First-principles data

Task: estimate the MS2 result for KCN [Pmmn].
Answer: V/N 22.6 Å3/atom

Task: estimate the LAK result for InF3 [R-3c].
Answer: V/N 14.4 Å3/atom
As measured, it has a volume of 15.19 Å³/atom (diffraction).

Q: What does PBE give for fluorite thorium oxide?
A: The bulk modulus is 188 GPa.
When it is measured, the bulk modulus is 198 GPa (high-pressure experiment).

Task: estimate the B3LYP result for inverse spinel cobalt gallate [Imma].
Answer: electronic contribution to the dielectric constant 3.99

Q: What does r2SCAN give for orthorhombic calcium zirconium oxide?
A: The V/N is 12.9 Å3/atom.
When it is measured, the volume is 12.87 Å³/atom (diffraction).

Q: What does LDA give for rock-salt CrN [Fm-3m] (remark: the same as its TO mode, since it is a metal in this method)?
A: The longitudinal optical phonon frequency at the Γ point is 322 cm^-1.

Q: What does vdW-DF-cx give for spinel CdFe2O4 [Fd-3m] (remark: in its own antiferromagnetic order)?
A: The total magnetic moment per atom is 0.00 Bohr magnetons per atom.

Task: estimate the r2SCAN-L result for platinum diselenide (PtSe2) [P-3m1] (remark: without LO-TO splitting).
Answer: ω_max(Γ) 222 cm^-1

Task: estimate the BEEF-vdW result for B2 zirconium cobalt.
Answer: lattice parameter a 3.208 Å
As measured, ZrCo (Pm-3m) has a = 3.194 Å (diffraction).

Task: estimate the r2SCAN+rVV10 result for europium(II,III) sulfide (Eu3S4) [I-43d].
Answer: Eu spin moment 6.46 Bohr magnetons

Q: What does PBE+D3 give for rocksalt europium monosulfide?
A: The lattice parameter a is 5.763 Å.
Experiment gives it a = 5.968 Å (fcc, 298 K).

Q: What does PET-MAD (a learned potential that was trained on r2SCAN), at its own relaxed structure and not DFT's give for rocksalt calcia [Fm-3m]?
A: The V/N is 13.8 Å3/atom.
Experimentally, it has a volume of 13.94 Å³/atom (298 K, diffraction).

Q: What does HSEsol give for zincblende mercuric selenide [F-43m]?
A: The formation energy per atom is -0.32 eV per atom.
When HgSe (F-43m) is measured, the formation enthalpy is -58.6 kJ/mol (sphalerite).

Q: What does revPBE+D3 give for magnesium thiogallate (MgGa2S4) [C2/c] (remark: of the electrons alone, at long wavelengths)?
A: The refr. index is 2.41 and the optical anisotropy Δn is 0.0570.

Q: What does PBE give for molybdenum pentafluoride (MoF5) [C2/m] (remark: it relaxed far from the starting structure)?
A: The lattice parameter a is 10.497 Å, the cell parameter along the b axis is 14.817 Å, the unit-cell parameter c is 6.118 Å and the beta is 86.77 deg.
Experiment gives it a = 9.472, b = 14.12, c = 5.086 Å (single crystal, 100 K, single-crystal XRD, on the paper's own axes).

Q: What does QSGW with the vertex give for c-zirconium(IV) nitride (r²SCAN-relaxed geometry)?
A: The calculated Eg (direct) is 1.85 eV.
When it is measured, the band gap is 1.6 eV (cubic (c-Zr3N4)).